{"compound": "GdLuO3", "space_group": "P-3m1", "system": "(2,2) superlattice", "method": "r²SCAN+SOC", "magnetic moment per atom [Bohr magnetons per atom]": 1.4}
{"compound": "Mn2FeGa", "space_group": "P4/mmm", "method": "AM05", "magnetic moment per atom [Bohr magnetons per atom]": 1.4, "expt.": "Mn2FeGa (tetragonal Heusler (D0_22-type), I4/mmm): saturation moment per atom = 0.1775 μB (5 K, magnetometry)"}
{"compound": "Fe2NiGa inverse Heusler alloy", "method": "TPSS", "magnetic moment per atom [Bohr magnetons per atom]": 1.2, "expt.": "saturation moment per atom = 1.222 μB (inverse Heusler, Hg2CuTi type, SQUID magnetometry)"}
{"compound": "Cu3Au-type MnNi3", "method": "PBEsol+SOC", "magnetic moment per atom [Bohr magnetons per atom]": 1.1, "expt.": "saturation moment per atom = 1.1 μB (Cu3Au type, 0 K, ordered state)"}